First-principles data

Crystal	Space group	Case	experimental value	Theory	Remark	Result
BaSrHfZrO6	Pmmm, No. 47	-	-	PW91	-	calculated Eg 3.50 eV
Ti2CSi	Pmc21, No. 26	(0 1 0) facet, film thickness 14.1 Å	-	r2SCAN	-	N(E) within ~0.2 eV of EF 0.469 states/eV per atom
SrSi	-	(100)-oriented film, ca. 9 Å thick, outermost strontium exchanged for zirconium	-	PBE	-	E_vac − EF 4.19 eV
Hf2TaS2Se4	Cm, No. 8	2D sheet, 2 layers thick	-	r2SCAN+rVV10	-	N(E) within ~0.2 eV of EF 0.297 states/eV per atom
Hf2Ru2AsP	P-6	Ge substituting for As (next to 6 Hf and 3 Ru), 1 in 6	-	PET-OMat-S (machine-learned potential)	-	ΔE_sub 0.22 eV
HfTi2Nb3C5N	Cm	-	-	PBEsol	-	N(E) within ~0.4 eV of EF 0.295 states/eV per atom
MnFePtNi	P4mm	Cr substituting for Fe, 1 in 8	-	LDA	-	ΔE_sub -0.06 eV
Ga4Al3InO12	R3	-	-	PBE	-	enthalpy of mixing ΔH_mix from the R-3 end members GaAlO3 and GaInO3 32.60 meV per atom
zinc-blende SiGe	F-43m	(110) surface, 6.0 Å film, hydrogen-capped	-	WC	-	conduction band minimum below the vacuum level 3.27 eV
Ga6TeSe3S2	Cm, No. 8	2D sheet, 1-layer	-	PBE+D3(BJ)	-	cleavage energy 0.30 J/m2
CoB	Pnma, No. 62	-	volume = 7.86 Å³/atom (diffraction)	MACE-MPA-0 (machine-learned potential)	-	atomic volume 7.8 A^3/atom
3R-TaS2	-	2D sheet, 2 layers thick	-	r2SCAN+D3(BJ)	-	cleavage energy 0.46 J/m2
rocksalt NiH	-	-	-	PBEsol	-	atomic volume 6.2 A^3/atom
TiCu	P-6m2	(11-20) surface, 4.0 Å film	-	PBEsol	-	surface energy σ 1.77 J/m2
NbW3S4Se4	P3m1, No. 156	neutral missing W atom (site 3 of 3), 36-atom supercell, referenced to the pure elements	-	PBE	doubtful: it includes the strain energy of another functional's geometry	E_form 5.03 eV
BaCa2F6	P-3m1, No. 164	(10-10) facet, film thickness 10.5 Å	-	PBEsol	-	surface energy σ 0.52 J/m2
Ag5Bi	R32, No. 155	-	-	PET-OMat-S (machine-learned potential)	-	VRH shear modulus G 17.51 GPa; polycrystalline Young's modulus (Hill) 48.44 GPa; elastic stiffness constant C11 85.35 GPa; elastic stiffness constant C12 59.39 GPa; elastic stiffness constant C13 57.10 GPa; elastic stiffness constant C33 106.2 GPa
M'-LuTaO4	P2/c	-	-	r2SCAN	-	calculated smallest valence-to-conduction band gap at the same k-point 4.873 eV
NiGa2S4	-	neutral missing S atom (4-fold site) in a sheet, 28-atom supercell	-	PBEsol	-	z_max − z_min of the atomic positions 8.685 angstrom; mean outward relaxation of the nearest neighbours around the defect -0.335 angstrom; greatest distance moved by any host atom 1.337 angstrom
HfZrVSe6	-	sheet	-	PBEsol	-	calculated Eg 0.00 eV
WGe2	I4/mmm, No. 139	(1 0 0) facet, film thickness 6.6 Å	-	r2SCAN	-	E_vac − EF 4.90 eV
LaCuGa3	I4mm	Co substituting for Cu, 1 in 5	-	PBEsol	-	N(E) within ~0.4 eV of EF 0.383 states/eV per atom
Pb3C2Ge	P3m1, No. 156	(11-20) facet, film thickness 4.0 Å	-	PBE	-	conduction band minimum below the vacuum level 4.14 eV
half-Heusler ZrCoBi	-	neutral missing Co atom, 48-atom supercell, referenced to the pure elements	-	RPBE	doubtful: it includes the strain energy of another functional's geometry	E_form 1.24 eV
ordered Hf0.5Ti0.5C	P4/mmm, No. 123	(1 1 0) facet, film thickness 8.9 Å	-	PBEsol	-	avg. NN distance rNN 2.176 angstrom; film thickness measured between the outermost atomic centers 6.825 angstrom; separation of the closest pair of atoms 2.075 angstrom
InSb	-	(100)-oriented film, film thickness ~12 Å	-	rVV10	-	E_vac − EF 4.55 eV
gamma-TiAl	P4/mmm	neutral Ti vacancy, 32-atom cell	-	vdW-DF-cx	-	N(E) within ~0.4 eV of EF 0.905 states/eV per atom
HfZrNbN3	Imm2, No. 44	(0 1 0) facet, film thickness 6.8 Å	-	PET-MAD-S 1.6 (machine-learned potential)	-	surface energy σ 1.33 J/m2
BN	F-43m, No. 216	-	a = 3.615 Å (cubic (fcc)), density = 3.45 g/cm³ (zincblende, experimental, not X-ray)	PBE	-	lattice parameter along the a axis 3.623 angstrom; volumetric mass density 3.467 g/cm^3; avg. NN distance rNN 1.569 angstrom; separation of the closest pair of atoms 1.569 angstrom
SnGeSi	Cm, No. 8	(0 1 0) facet, d_slab = 6.3 Å, hydrogen termination	-	HSEsol	-	calculated smallest valence-to-conduction band gap at the same k-point 2.136 eV
WC	P63/mmc, No. 194	-	-	PBE	-	N(E) within ~0.2 eV of EF 0.279 states/eV per atom
MnCoFeNi5	P4/mmm, No. 123	-	-	revPBE	-	net spin moment 1.32 μB per atom